PBE+D3(BJ) gives VSnS3Se (P21/m, no. 11) (-1.5% uniaxial strain along [001]) a volume of 20 Å3/atom. PET-MAD-S 1.6 (machine-learned potential) gives NaIn3 (Pm-3m, no. 221) a heat of formation of -0.2 eV atom⁻¹. PBEsol+D3 gives CdHgSSe (P3m1, no. 156) (-1.6% uniaxial strain along [0001]) a volume of 25 Å3/atom. GFN1-xTB (tight binding) gives ordered Si0.5Ge0.5 (P3m1, no. 156) (-0.75% biaxial strain in the (0001) plane) a strain energy per atom of 1.333 meV atom⁻¹ and a mean biaxial stress (tension positive) of -1.235 GPa. GGA-PBE predicts that zinc metastannate (ZnSnO3) (R3c, no. 161) has a heat of formation of -1.5 eV atom⁻¹. GGA-PBEsol gives a 2D slab of molybdenum disulfide (MoS2) (-1% biaxial strain in its plane) a work function Φ of 5.7 eV. EAM (force field) predicts that FeNi4 (C2/m, no. 12) (-0.8% uniaxial strain along [100]) has a strain energy per atom of 0.614 meV atom⁻¹ and a σ (uniaxial, tension positive) of -2.399 GPa. SevenNet-l3i5 (machine-learned potential) gives lanthanum aluminum germanide (LaAlGe) (I41md, no. 109) a volume of 24 Å3/atom. Measurements on it find a volume of 23.23 Å³/atom (diffraction). r2SCAN meta-GGA predicts that LiHgC12 (P6/mmm, no. 191) (remark: doubtful: it relaxed to a cell whose proportions differ from the given one's by over 8%) has a heat of formation of -0.1 eV atom⁻¹. GFN1-xTB (tight binding) predicts that ordered Sn0.1Si0.4Ge0.5 (I-4m2, no. 119) (-1.2% biaxial strain in the (001) plane) has a lowest ω_opt(Γ) (< 0 if imaginary) of 36.14 1/cm. GGA-PBEsol gives a 2D slab of ordered Sn0.5Ge0.5Te2 a mean density of states in a window of roughly ±0.2 eV centred on EF of 0.585 states/eV per atom. r2SCAN meta-GGA predicts that PtNi3Ge2Si2 (Pm, no. 6) (remark: doubtful: it includes the strain energy of another functional's geometry) has a heat of formation of -0.4 eV atom⁻¹. SCAN predicts that In5PAs4 (I-4) has a calculated minimum direct band gap of 0.296 eV. r2SCAN meta-GGA predicts that ordered Al0.75In0.25N (Amm2, no. 38) (Ima2 order) has a heat of formation of -1.2 eV atom⁻¹. PET-OMat-S (machine-learned potential) predicts that ordered TlCl0.5Br0.5 (R-3m, no. 166) has a lowest ω_opt(Γ) (< 0 if imaginary) of 27.97 1/cm. GGA-PBEsol predicts that GeSi5C6 (P3m1, no. 156) (-4.5% biaxial strain in the (0001) plane) has a strain energy per atom of 85.95 meV atom⁻¹ and a mean biaxial stress (tension positive) of -31.01 GPa. MACE-MPA-0+D3(BJ) (machine-learned potential) gives ordered In0.25Ga0.75S (P3m1, no. 156) (+1.5% uniaxial strain along [1-100]) a strain energy per atom of 1.414 meV atom⁻¹ and a σ (uniaxial, tension positive) of 1.288 GPa. GGA-PBE predicts that w-boron nitride (+3% uniaxial strain along [0001]) has a calculated minimum direct band gap of 7.428 eV. In experiments on BN (hexagonal layered, P63/mmc), the smallest direct gap is 6.36 eV (film, 300 K, photocurrent excitation spectroscopy). PET-OMAD-S (machine-learned potential) gives ordered Mg0.5Zn0.5F2 (Cmmm, no. 65) (-1.5% biaxial strain in the (001) plane) a volume of 11 Å3/atom. GGA-PBEsol gives Pd3Ni3GeSi2 (P-6, no. 174) (at 4 GPa) a ΔV/V0 of -1.850 %. MACE-MPA-0 (machine-learned potential) predicts that NaLiTa2O6 (Pmm2, no. 25) (remark: without LO-TO splitting) has a highest phonon wavenumber at q = 0 (without LO–TO splitting) of 876 1/cm. GGA-PBEsol gives Ga6PN5 (P31m, no. 157) (+1% biaxial strain in the (0001) plane) (remark: doubtful) a static dielectric constant ε0 of 12. SevenNet-l3i5 (machine-learned potential) predicts that Hf2Zr2Si3Ge (Pm, no. 6) has a heat of formation of -0.8 eV atom⁻¹. PBE+D3(BJ) predicts that Mo2S3Se (Imm2) has a cell length a of 3.180 Å, a lattice constant b of 24.54 Å, a cell parameter along the c axis of 5.503 Å, a theoretical density of 5.678 g/cc, an average nearest-neighbour interatomic distance of 2.419 Å and a shortest center-to-vertex distance in the S coordination polyhedron of 2.390 Å. GGA-PBEsol gives β′-AgZn (-1.5% biaxial strain in the (001) plane) a mean density of states in a window of roughly ±0.2 eV centred on EF of 0.242 states/eV per atom, a mean magnitude of the group velocity on the Fermi surface of 14.73 10⁵ m/s and a mean biaxial stress (tension positive) of -0.218 GPa. r2SCAN meta-GGA predicts that germanium diselenide (GeSe2) (P63/mmc, no. 194) has a mean density of states in a window of roughly ±0.2 eV centred on EF of 0.446 states/eV per atom. GGA-PBEsol gives nickel oxide (NiO) (R-3m, no. 166) (+2% biaxial strain in the (11-20) plane) (remark: doubtful) an electron band mass of 0.94 m_e. PET-OMAD-S (machine-learned potential) gives Mo6PbSn (Pm-3, no. 200) a lowest ω_opt(Γ) (< 0 if imaginary) of 96.38 1/cm. PBE0@PBE gives SrMgSeTe (R3m, no. 160) (on the lattice of BaMgSeTe) a calculated energy band gap of 2.9 eV. SevenNet-l3i5 (machine-learned potential) gives ScY2AlO6 (R3) (remark: without LO-TO splitting) a highest phonon wavenumber at q = 0 (without LO–TO splitting) of 614 1/cm. GGA-PBEsol predicts that ZrSe2 (P21/c) has an average distance from the Se site to the atoms in its nearest-neighbour shell of 2.727 Å. PBE0 gives ordered In1.5Ga0.5O3 (R3, no. 146) a calculated minimum direct band gap of 3.479 eV.